Simulation summary

rock-salt cesium chloride, (001) face, 3.5 Å slab by HSE → calculated band-gap energy 5.5 eV [observed: bulk CsCl (Pm-3m): band gap 8.3 eV]